Within DFT-PBEsol, monoclinic Ge4Si3C (Cm, no. 8) is found to have a density of states within about 0.2 eV of the Fermi level of 0.136 states/eV per atom. A neutral C interstitial defect in hexagonal La3Si3Sb (P-6m2, no. 187) (28-atom cell) was studied in DFT (LDA), where its largest shift of a host atom equals 0.622 Å. A neutral B interstitial in WVN2 (P63/mmc) (32-atom cell, from the pure elements) was studied in SevenNet-l3i5 (machine-learned potential), where its formation energy equals 2.6 eV. orthorhombic Ga4Tl4SeSTe6 (Amm2, no. 38) was studied in PBE0@PBE, where its calculated band gap equals 1.6 eV. The neutral Ga vacancy (site 4 of 5) in trigonal Al3Ga5As8 (P3m1, no. 156) (48-atom cell) was studied in RPBE, where its largest spin moment on one atom equals 0.250 μB. Within DFT (LDA), a 2D sheet of Ge4STeSe2 (remark: doubtful: it includes the strain energy of another functional's geometry) is found to have an energy of mixing from Ge4SSe3 and Ge4STe3 as such sheets of 12.82 meV/atom. A (001) slab of orthorhombic MnP (Pnma, no. 62) (11.6 Å film) was studied in DFT-PBEsol, where its work function equals 5.0 eV. monoclinic ZnMgCd2S3Te (Pm, no. 6) was studied in AM05 (remark: doubtful: it includes the strain energy of another functional's geometry), where its energy of mixing from Cd2Zn2S3Te and Cd2Mg2S3Te in the Pm structure equals -22.45 meV/atom. CaIrO3 (Cmcm) was studied in DFT-r2SCAN, where its net magnetic moment equals 0.0 μB per atom. Experimentally, it has a saturation moment per atom of 0.008 μB (polycrystal, 5 K, SQUID magnetometry). Co-site Pt in ThCr2Si2-type Co2ScSi2 (1 in 10) was studied in DFT-PBEsol, where its lattice constant a equals 3.750 Å, its lattice constant c equals 9.602 Å, its mean distance from the doped site to its 4 nearest neighbours equals 2.350 Å and its change in volume per atom equals 1.886 %. Within DFT-PBEsol, tetragonal GaRbO2 (I4_1/amd, no. 141) is found to have a volume of 18 Å³ per atom. Within DFT-PBE, the (10-10) surface of AuCuSb2 (P-3m1) (11.1 Å film) (remark: doubtful: it includes the strain energy of another functional's geometry) is found to have a surface energy of 0.3 J/m². The neutral P vacancy (site 1 of 2) in orthorhombic Al4P3As (Amm2, no. 38) (32-atom cell) was studied in DFT-PBE (remark: doubtful), where its net spin moment of the cell equals 0.330 μB and its largest spin moment on one atom equals 0.026 μB. The neutral W vacancy in orthorhombic MoWC2 (Pmm2, no. 25) (32-atom cell) was studied in DFT-r2SCAN, where its density of states within about 0.4 eV of the Fermi level equals 0.282 states/eV per atom. rhombohedral InTiO3 (R3c, no. 161) was studied in revPBE (remark: doubtful: it includes the strain energy of another functional's geometry), where its formation energy equals -2.0 eV per atom. cubic perovskite PbCsBr3 was studied in DFT-PBEsol, where its lattice constant a equals 5.867 Å, its density equals 4.768 g/cm³, its mean distance to the nearest neighbour equals 3.176 Å and its mean distance from Pb to its 6 nearest neighbours equals 2.933 Å. As measured, it has a = 5.874 Å (perovskite, high-temperature form). As measured, PbCsBr3 (orthorhombic, Pnma) has a density of 4.87 g/cm³ (300 K). Within WC, a (0001)-cut slab of IrMn3 (about 8 Å thick) is found to have a calculated band gap of 0.0 eV. A (11-20) slab of trigonal AlScN2 (P3m1, no. 156) (5.0 Å film) was studied in DFT-HSE06, where its ionization potential equals 4.9 eV. Within optB86b-vdW, rhombohedral BiSbTe3 (R3m, no. 160) (remark: doubtful: the gap is so narrow that the bands may be crossed or inverted) is found to have a calculated smallest direct gap of 0.070 eV. Within DFT-PBE, monoclinic InAlO3 (C2/m, no. 12) is found to have a mean distance from In to its 4 nearest neighbours of 2.171 Å and a mean distance from Al to its 4 nearest neighbours of 1.802 Å. A neutral Li interstitial defect in orthorhombic Hf2SrBaO6 (Cmmm, no. 65) (30-atom cell, from the pure elements) was studied in optB88-vdW (remark: doubtful: it includes the strain energy of another functional's geometry), where its formation energy equals 2.4 eV. VSnS3Se (P21/m) was studied in DFT (LDA), where its density of states within about 0.4 eV of the Fermi level equals 0.616 states/eV per atom, its spin polarisation near the Fermi level equals 19.09 % and its largest spin moment on one atom equals 0.424 μB. Within HSEsol, the (0001) surface of alpha-quartz SiO2 (P3121) (7.3 Å film) is found to have an ionization potential of 9.7 eV. When SiO2 (amorphous) is measured, the ionisation energy is 9.4 eV. Within DFT-r2SCAN, Ca3As2O8 (R-3m) is found to have a mean electron effective mass of 0.45 electron masses.